Calculated properties

compound & symmetry & method & remark & formation energy [eV per atom] & experimental value \\
\hline
FePt & P-6m2 & SCAN & doubtful: it includes the strain energy of another functional's geometry & -0.28 & FePt (P4/mmm): formation enthalpy -46 kJ/mol (high-temperature direct synthesis calorimetry) \\
Zr3TiS8 & Amm2 & PBE & - & -1.25 & - \\
Li2Ca2SbAs & Pmm2 & PBE & - & -0.84 & - \\
TiCrCN & Cm & r²SCAN & doubtful: it includes the strain energy of another functional's geometry & -0.93 & - \\
TiSe & P6$_3$/mmc & PET-OMAD-S (machine-learned potential) & - & -1.20 & TiSe (phase not stated): formation enthalpy -222 kJ/mol (298.15 K, provisional value, uncertainty 42 kJ/mol, phase homogeneity range uncertain, calorimetry) \\
Ga$_3$Ge & C2/m & r²SCAN & doubtful: it includes the strain energy of another functional's geometry & 0.17 & - \\
CdZnSb$_2$O$_7$ & Imma & PBE & doubtful: it includes the strain energy of another functional's geometry & -1.24 & - \\
Co$_2$PdSi$_6$ & P-3m1 & PBEsol & - & -0.49 & - \\